| crystal | space group | case | method | remark | result | measured |
|---|---|---|---|---|---|---|
| ordered CdS0.5Se0.5 | R3m | P incorporated on the S sublattice, substitution level 1/7 | DFT (PBE) | doubtful: the moment doesn't fit the electron count, so bands are partly filled on this k-mesh | calculated widest gap near the Fermi level 0.726 eV; calculated gap between filled and empty levels 0.000 eV | - |
| ordered Sn0.5Ge0.5C | P3m1 | Sb incorporated on the Ge sublattice (site 1 of 2), 25% Sb substitution | HSEsol | - | calculated widest gap near the Fermi level 1.097 eV; calculated gap between filled and empty levels 0.000 eV | - |
| ordered Ge0.5Si0.5O2 | Pmmm | neutral Ge on the Si site (site 1 of 2), supercell of 36 atoms | HSE06@PBE | - | calculated widest gap near the Fermi level 4.873 eV; calculated gap between filled and empty levels 4.873 eV | - |
| rocksalt PbSe | - | - | AM05 | - | calculated widest gap near the Fermi level 0.254 eV; calculated gap between filled and empty levels 0.254 eV | band gap = 0.27 eV (approximate) |
| rutile TiO2 | P42/mnm | Nb incorporated on the Ti sublattice, substitution level 1/8 | r2SCAN meta-GGA | - | calculated widest gap near the Fermi level 2.295 eV; calculated gap between filled and empty levels 0.000 eV | undoped TiO2 (rutile, P42/mnm): band gap = 3.05 eV (approximate) |
| K4ZnP2 | R-3m | S incorporated on the P sublattice, substitution level 1/8 | HSE06 hybrid DFT | - | calculated widest gap near the Fermi level 1.103 eV; calculated gap between filled and empty levels 0.000 eV; largest spin moment on one atom 0.015 μB | - |
| GaAl5P6 | Pm | As incorporated on the P sublattice (site 6 of 6), substitution level 1/12 | DFT (PBEsol) | - | calculated widest gap near the Fermi level 1.372 eV; calculated gap between filled and empty levels 1.372 eV | - |
| zincblende MgTe | - | Sb incorporated on the Mg sublattice, 12.5% Sb substitution | PBE+D3 | - | calculated widest gap near the Fermi level 0.829 eV; calculated gap between filled and empty levels 0.000 eV | undoped MgTe (F-43m): band gap = 3.6 eV |
| SnSeS | Imma | - | HSE06@PBE | - | calculated widest gap near the Fermi level 1.116 eV; calculated gap between filled and empty levels 1.116 eV | SnSeS (alloy, P-3m1): band gap = 1.59 eV (nanostructure, diffuse reflectance) |
| Sc5InN6 | P2/m | C incorporated on the N sublattice (site 1 of 4), substitution level 1/12 | PBE+rVV10L | - | calculated widest gap near the Fermi level 0.285 eV; calculated gap between filled and empty levels 0.000 eV | - |
| ordered In0.25Al0.75N | P3m1 | - | HSEsol | - | calculated widest gap near the Fermi level 2.462 eV; calculated gap between filled and empty levels 2.462 eV | - |
| K2MoO4 | Fd-3m | - | DFT (PBE) | - | calculated widest gap near the Fermi level 4.615 eV; calculated gap between filled and empty levels 4.615 eV | - |
| ordered Sc0.75Al0.25N | R-3m | Cd incorporated on the Sc sublattice (site 1 of 2), 16.7% Cd substitution | DFT (PBE) | - | calculated widest gap near the Fermi level 0.545 eV; calculated gap between filled and empty levels 0.000 eV | - |
| Mg2CdZnO4 | P4/mmm | N substituting for O (next to 2 Cd and 4 Mg), 1 in 16 | HSEsol | doubtful | calculated widest gap near the Fermi level 0.745 eV | - |
| Pb2WMoO8 | C2 | In incorporated on the Pb sublattice (site 1 of 2), substitution level 1/4 | HSE06@PBE | - | calculated widest gap near the Fermi level 1.771 eV; calculated gap between filled and empty levels 0.935 eV; net spin moment of the cell 1 μB; largest spin moment on one atom 0.279 μB | - |
| Zn2SSe | R3m | - | PBE0@PBE | - | calculated widest gap near the Fermi level 3.322 eV; calculated gap between filled and empty levels 3.322 eV | - |
| SnO | Pmn21 | ε_biaxial = -0.5%, strain plane (010) | DFT-LDA | - | calculated widest gap near the Fermi level 1.247 eV; calculated gap between filled and empty levels 1.247 eV | unstrained SnO (P4/nmm): band gap = 0.7 eV |
| SiSn | P3m1 | - | RPBE | - | calculated widest gap near the Fermi level 0.450 eV; calculated gap between filled and empty levels 0.450 eV | - |
| dolomite-type MgCdC2O6 | - | - | SCAN | - | calculated widest gap near the Fermi level 4.289 eV; calculated gap between filled and empty levels 4.289 eV | - |
| MgV2O6 | C2/m | neutral vanadium-site vacancy, supercell of 27 atoms | HSE06 hybrid DFT | - | calculated widest gap near the Fermi level 2.695 eV; calculated gap between filled and empty levels 0.614 eV; net spin moment of the cell 3 μB; largest spin moment on one atom 0.846 μB | - |
| Al4TaNb3O16 | Immm | Sc substituting for Al (site 1 of 2), 1 in 4 | HSEsol | - | calculated widest gap near the Fermi level 3.204 eV; calculated gap between filled and empty levels 3.204 eV | - |
| ordered GaSe0.5S0.5 | P63mc | neutral Se-site vacancy, (0001)-oriented, in-plane biaxial strain of -1.5%, supercell size 32 atoms | HSE06@PBE | - | calculated widest gap near the Fermi level 0.977 eV; calculated gap between filled and empty levels 0.977 eV | - |
| Al8Se5S3 | Pm | - | DFT-LDA | - | calculated widest gap near the Fermi level 1.092 eV; calculated gap between filled and empty levels 1.092 eV | - |
| In2GaAl2P5 | Cm | - | HSE06@PBE | - | calculated widest gap near the Fermi level 2.204 eV; calculated gap between filled and empty levels 2.204 eV | - |